When tetragonal As5 B1 Ga4 (I-4m2, tetragonal) (+2% [100] uniaxial strain) is calculated with PBEsol, the volume per atom is 20.9 Å^3/atom. When Fr2NbSeCl5 (I4mm) (+1.5% uniaxial strain along [001]) is calculated with PBEsol, the volume per atom is 32.1 Å^3/atom. We ran r²SCAN0 on K2RbLaI6 (R3) and found that its volume per atom is 51.3 Å^3/atom. We ran PBEsol on hexagonal C1 N4 Nb4 Ta1 (P-6m2, hexagonal) and found that its volume per atom is 10.8 Å^3/atom. When cubic Au1 Na3 O1 (Pm-3m, cubic) is calculated with PBEsol+D3(BJ), the volume per atom is 17.7 Å^3/atom. We ran LDA on InAlSb2 (R3m) and found that its volume per atom is 31.3 Å^3/atom. We ran HSEsol on RhCuTe4 (P2/m) (+1.6% uniaxial strain along [100]) and found that its volume per atom is 24.6 Å^3/atom. When rhombohedral Al1 Bi1 Mg2 O6 (R3, rhombohedral) is calculated with MS-PBEl, the volume per atom is 11.0 Å^3/atom. We ran r2SCAN on monoclinic Al2 C1 Fe2 La2 (C2/m, monoclinic) ((001)-plane biaxial strain: +0.8%) and found that its volume per atom is 19.3 Å^3/atom. When tetragonal Al2 B1 Sb3 (I-4m2, tetragonal) is calculated with PBEsol, the volume per atom is 25.3 Å^3/atom. When tetragonal Cu1 Gd1 O1 Se1 (P4/nmm, tetragonal) is calculated with r2SCAN, the volume per atom is 16.7 Å^3/atom. We ran r²SCAN+rVV10 on tetragonal Ni2 Ru1 W1 (I-4m2, tetragonal) and found that its volume per atom is 12.5 Å^3/atom. We ran PET-OMAD-S (machine-learned potential) on rhombohedral ordered InSe0.5S0.5 (R3m, rhombohedral) and found that its volume per atom is 24.2 Å^3/atom. We ran r²SCAN+rVV10 on MgSi5 (P-6m2) and found that its volume per atom is 15.0 Å^3/atom. When cubic Fe3 O1 Pd1 (Pm-3m, cubic) is calculated with PBEsol, the volume per atom is 11.1 Å^3/atom. We ran r²SCAN-L on rhombohedral Au1 Ir1 S2 (R-3m, rhombohedral) (-1% [0001] uniaxial strain) and found that its volume per atom is 19.6 Å^3/atom. When monoclinic Br6 In1 K2 Tl3 (C2, monoclinic) ((001)-plane biaxial strain: +1.5%) is calculated with PBEsol, the volume per atom is 35.4 Å^3/atom. When BiAsO4 (I41/a) (-0.5% biaxial strain in the (110) plane) is calculated with LDA, the volume per atom is 12.4 Å^3/atom. In experiments on unstrained BiAsO4 (I41/a), the volume is 12.58 Å³/atom (diffraction). We ran MS0 on RaSrMgMoO6 (F-43m) and found that its volume per atom is 13.2 Å^3/atom. When B3 BeSe is calculated with CHGNet 0.3.0 (machine-learned potential), the volume per atom is 17.3 Å^3/atom. When orthorhombic Ag1 Bi2 In2 Pd1 (F222, orthorhombic) is calculated with mBEEF, the volume per atom is 23.2 Å^3/atom. When chalcopyrite AgAlS2 (I-42d) is calculated with PBEsol, the volume per atom is 20.7 Å^3/atom. Experimentally, it has a volume of 20.80 Å³/atom (diffraction). We ran r2SCAN on cubic Ba3 In1 N1 (Pm-3m, cubic) and found that its volume per atom is 34.8 Å^3/atom. We ran r2SCAN on orthorhombic ordered Mg0.75Zn0.25O (Pmmm, orthorhombic) ((001)-plane biaxial strain: -2.4%) and found that its volume per atom is 9.1 Å^3/atom.